| Crystal | Symmetry | System | Functional | Result | expt. |
|---|---|---|---|---|---|
| chromium antimony trisulfide | Pnma | - | r2SCAN+rVV10 | incompressibility 49 GPa | - |
| Li2BaSiTe4 | I-42m | - | Boltzmann equation in r2SCAN | off-diagonal fraction κOD/κL at 300 K (BTE, r2SCAN) 3.74 %; r2SCAN Boltzmann-transport lattice thermal conductivity anisotropy (highest/lowest direction) at 300 K 1.31; smallest principal value of the lattice thermal conductivity tensor at 300 K calculated with the r²SCAN functional 1.60 W/m-K; ⟨Γ/ω⟩ (phonon BTE, r2SCAN, 300 K) 2.55 %; average lattice thermal conductivity at 300 K from the Boltzmann transport equation with r2SCAN 1.93 W/m-K | - |
| ZrTa₂N | I4/mmm | spin-orbit: if heavy | the bands' velocities (r2SCAN, with PBEsol's spin-orbit correction) | unscreened plasma frequency (r2SCAN, spin-orbit corrected where applicable) 4.13 eV | - |
| Sr3Cr2S6 | R-3c | - | DFT-r2SCAN | formation enthalpy -1.76 eV/atom | - |
| ZrFe₃ | R3̄m | (101̄7) slab | DFT-r2SCAN | work function 3.97 eV | - |
| Na3Ga3Te2O12 | Ia-3d | - | an independent-particle absorption spectrum (r2SCAN, shifted to HSE06's gap) | index of refraction at λ = 589 nm (if hν is below the direct bandgap) 1.82; calculated optical absorption edge minus bandgap 0.57 eV; birefringence (λ = 589 nm) 0.000; 589 nm refractive index 1.817 | - |
| MnCo₂Ga₃ | P4/mmm | - | DFT-r2SCAN | intermediate-to-maximum principal plasma frequency ratio 1; fraction of incident solar radiation absorbed by a flat surface 46 %; luminous transmittance in daylight (10 nm film) 29 %; plasmonic FOM (−Re ε/Im ε) at 633 nm 0.00; reflectivity R(λ = 633 nm) 50 %; difference in %R between polarizations (λ = 633 nm) 3 points | - |
| CsCl-type HfCo | - | - | time-dependent r2SCAN | position of the main maximum of −Im(1/ε) in TD-DFT 19.6 eV | - |
| Sr3Al2O6 | R-3c | - | DFT-r2SCAN | magnetization M 0.00 Bohr magnetons per atom | - |
| CaAs₂P | P1̄ | - | DFT-r2SCAN | calculated density 4.09 g cm⁻³; energy relative to competing phases 5 meV per atom; atomization energy per atom 3.50 eV/atom; D(EF) 0.01 per eV per atom | - |
| YTeBr | Pmmn | - | Boltzmann equation in r2SCAN+rVV10 | coherence fraction κC/(κP + κC) at 300 K in vdW-corrected r2SCAN 1.78 %; r2SCAN Boltzmann-transport lattice thermal conductivity anisotropy (highest/lowest direction) at 300 K 6.75; smallest principal value of the lattice thermal conductivity tensor at 300 K from the Boltzmann transport equation with r²SCAN 0.89 W/m-K; mean relative phonon linewidth at 300 K (dispersion-corrected r2SCAN) 1.8 %; average lattice thermal conductivity at 300 K from the Boltzmann transport equation with r2SCAN 4.10 W/m-K | - |
| NaInS₂ | R3̄m | temperature: 300, mass of: Na, mass: 85.0 | Boltzmann equation in r2SCAN, with Na's mass set to 85 | average lattice thermal conductivity at 300 K (BTE, r2SCAN) with the atomic mass of one element changed 2.57 W/m-K; maximum directional κL at 300 K from the r2SCAN phonon Boltzmann transport equation with one element's mass modified 2.93 W/m-K; lattice thermal conductivity along the least conductive direction at 300 K (BTE, r2SCAN, one element's atomic mass modified) 1.86 W/m-K; κL,max/κL,min at 300 K (r²SCAN, BTE, mass of one element modified) 1.57; orientationally averaged lattice thermal conductivity κl at 300 K with monoisotopic elements and mass substitution on one species (Peierls–Boltzmann equation, r2SCAN) 2.57 W/m-K; mean relative phonon linewidth at 300 K (BTE, r2SCAN, one element's mass changed) 4.35 % | - |
| two-layer pseudowollastonite (calcium metasilicate) | C2/c | - | r2SCAN+rVV10 | magnetization M 0.00 Bohr magnetons per atom | - |
| AgCdGaTe₃ | Cm | - | Boltzmann equation in r2SCAN+rVV10 | off-diagonal fraction κOD/κL at 300 K (BTE, r2SCAN) 4.38 %; lattice thermal conductivity anisotropy κ_max/κ_min at 300 K (dispersion-corrected r2SCAN) 1.32; minimum over directions of the lattice thermal conductivity (LTC) at 300 K using r²SCAN with a dispersion correction 1.42 W/m-K; mean relative phonon linewidth at 300 K (dispersion-corrected r2SCAN) 3.4 %; average lattice thermal conductivity at 300 K from the Boltzmann transport equation with r2SCAN 1.60 W/m-K | - |
| MgInBr₃ | Pnma | - | r2SCAN+rVV10 | formation enthalpy -1.32 eV/atom | - |
| Ag₂CdSiTeSe₃ | Cm | - | r2SCANh | formation enthalpy -0.42 eV/atom | - |
| molybdenum monoboride | I4₁/amd | - | DFT-r2SCAN | calculated bandgap energy 0.00 eV | band gap 0 eV (α, metallic, no gap) |
| scheelite gadolinium vanadate | - | - | DFT-r2SCAN | formation enthalpy -3.23 eV/atom | - |
| 2H-tungsten ditelluride | P6₃/mmc | (0001) slab | r2SCAN+rVV10 | surface energy γ 0.20 J/m^2 | - |
| Ti₄N₅ | C2/m | - | DFT-r2SCAN | calculated density 4.67 g cm⁻³; energy relative to competing phases 28 meV per atom; atomization energy per atom 6.48 eV/atom; D(EF) 0.21 per eV per atom | - |
| Si₂Te | Cmcm | temperature: 300 | Boltzmann equation in the hybrid HSE06+D3 | mean relative phonon linewidth at 300 K (BTE, HSE06) 0.95 %; off-diagonal fraction κOD/κL at 300 K from phonon Boltzmann transport at the HSE06 level 0.59 % | - |
| magnesium orthovanadate | Cmce | - | r2SCAN+U+rVV10 | maximum directional κL at 300 K from the r2SCAN+U phonon Boltzmann transport equation 11.65 W/m-K | - |
| platinum ditelluride | P3̄m1 | (0001) slab | r2SCAN+rVV10 | work function 4.49 eV | PtTe2 (1T, P-3m1): work function 4.65 eV (single crystal, (001) face, ultraviolet photoelectron spectroscopy) |
| MoPd₃ | R3̄m | - | DFT-r2SCAN | root mean square Fermi velocity 4.47 10⁵ m/s; a-axis plasma frequency 7.26 eV; ħω_p,b 7.26 eV; intraband plasma frequency for c-axis polarisation 4.91 eV | - |
| δ-GaSe | P63mc | - | DFT-HSE06 | calculated direct band gap 1.86 eV; calculated SOC-corrected band gap 1.84 eV | GaSe (P63mc): band gap 3.5 eV (film, 1 layer, 77 K, scanning tunnelling spectroscopy), band gap 2.3 eV (film, 3 layers, 77 K, scanning tunnelling spectroscopy) |
| ZrTa2C2 | Immm | - | DFT-r2SCAN | magnetization M 0.00 Bohr magnetons per atom | - |
| MnNi4 | Cmmm | - | r2SCAN, at 300 K with vibrations | mean atomic volume at T = 300 K (r²SCAN, lattice vibrations included) 11.18 Å³ per atom | - |
| LuCuS₂ | P6₃/mmc | - | DFT-HSE06 | calculated bandgap energy 2.84 eV | - |
| NaNi₃S₃ | P6₃/m | - | r2SCAN+rVV10 | incompressibility 45 GPa | - |
| RaP₈ | P1̄ | - | DFT-r2SCAN | shear modulus 28 GPa; E 68 GPa | - |
| ordered Hf₀.₃₇₅Zr₀.₆₂₅N | P3̄m1 | - | DFT-r2SCAN | cell volume per atom 11.9 Å³ per atom | - |
| Ba₂CuUO₆ | I4/m | (101) slab | DFT-r2SCAN | surface energy γ 0.80 J/m^2 | - |